In6Se5S [Cm], freestanding sheet, 1 layer by rev-vdW-DF2 (remark: doubtful) => ionization energy 6.2 eV
HfSSe [P21/m], freestanding sheet, 1 layer by LDA => ionization energy 6.0 eV
HfSnO4 [P21/m], (100) facet, 11.3 Å film by LDA => ionization energy 7.2 eV
rhombohedral GeSe [R3m], sheet, 2 layers by LDA (remark: doubtful) => ionization energy 5.4 eV; vs experimental value: GeSe (orthorhombic layered, Pnma): ionisation energy = 5.48 eV (XPS)
titanium(IV) oxide, film, in (100) orientation,, about 12 Å thick, with Se for the outermost O by PW91 => ionization energy 6.5 eV
Ta2O5 [Cmmm], (010) surface, 13.0 Å film by PBE => ionization energy 5.6 eV
InGaO3 [R-3], (0001) facet, 4.8 Å film by PBE => ionization energy 5.3 eV
Ge2TeSe [R3m], (11-20) facet, 10.1 Å film by PBEsol => ionization energy 4.8 eV
hexagonal perovskite caesium magnesium chloride, (11-20) facet, 7.5 Å film by PBE => ionization energy 6.8 eV
beta-YPS, (110) facet, 10.8 Å film by PBEsol => ionization energy 6.3 eV
Cr2Se2Te [R3m], freestanding sheet, 1 layer by rev-vdW-DF2 (remark: doubtful) => ionization energy 5.4 eV
MgZn2S3, film, in (010) orientation,, about 12 Å thick ({110} on the underlying cubic axes), with Se for the outermost S by PBE+D3(BJ) => ionization energy 5.6 eV